Calculated properties

- Ti2NbVSi4 (space group Pmm2, orthorhombic): WC calculated band gap 0.0 eV
- Ti3V3C4 (space group P3m1, trigonal): LDA calculated band gap 0.0 eV
- Ti2C (space group Fd-3m), -1% biaxial strain in the (001) plane: PBE density 4.486 g/cm³, mean distance to the nearest neighbour 2.098 Å, shortest distance from Ti to its first shell of neighbours 2.098 Å, longest distance from Ti to its first shell of neighbours 2.113 Å, strain normal to the (001) plane 1.081 %
- LuSc5Ta2O14 (space group C2), +3.6% biaxial strain in the (001) plane, other dimensions held: PBE calculated smallest direct gap 3.538 eV
- Ca2PbSnF8 (space group P4mm): PBE+D3 volume 16 Å³ per atom
- Ni3Sn2Bi2 (space group C2/m, monoclinic): PBEsol density of states within about 0.2 eV of the Fermi level 0.460 states/eV per atom
- La2RuAlO6 (space group P4/mmm, tetragonal): HSE06 largest spin moment on one atom 0.607 μB
- In4AlGaAs4Sb2 (space group P3m1, trigonal), -1.6% uniaxial strain parallel to [1-100]: PBEsol energy relative to the unstrained cell 1.414 meV/atom, uniaxial stress, positive in tension -1.079 GPa
- SnBiSbTe4, two-dimensional (2D) nanosheet: PBEsol calculated smallest direct gap 0.818 eV
- cryolite-type Na3LuF6: PBE (remark: doubtful: it includes the strain energy of another functional's geometry) formation energy -3.2 eV per atom
- LaIr3Si2 (space group P6/mmm, hexagonal), using the LaIr3Ge2 cell parameters: PBE calculated band gap 0.0 eV
- Zn4SiS6 (space group Cc, monoclinic): MACE-MPA-0 (machine-learned potential) formation energy -0.7 eV per atom
- theta-Al2Cu (space group I4/mcm): PBEsol volume 14 Å³ per atom [measured: volume 14.96 Å³/atom (diffraction)]
- lithium zinc nitride (LiZnN) (space group P-43m, cubic): LDA (remark: doubtful: it includes the strain energy of another functional's geometry) formation energy -0.5 eV per atom [measured: LiZnN (F-43m): formation enthalpy -137 kJ/mol (powder, high-temperature oxide melt drop solution calorimetry)]
- TiCo (space group Pm-3m, cubic): PBEsol density of states within about 0.2 eV of the Fermi level 1.066 states/eV per atom, mean Fermi velocity 3.224 10⁵ m/s, elastic constant C11 228.0 GPa, elastic constant C12 150.8 GPa, elastic constant C44 64.73 GPa, largest spin moment on one atom 0.750 μB [measured: C11 203 GPa (rectangular parallelepiped resonance), C12 129 GPa (rectangular parallelepiped resonance), C44 68 GPa (rectangular parallelepiped resonance)]
- Cr3Ta3C4 (space group P-3m1), at 5 GPa: PBE density of states within about 0.2 eV of the Fermi level 0.738 states/eV per atom, spin polarisation near the Fermi level 7.59 %, largest spin moment on one atom 0.826 μB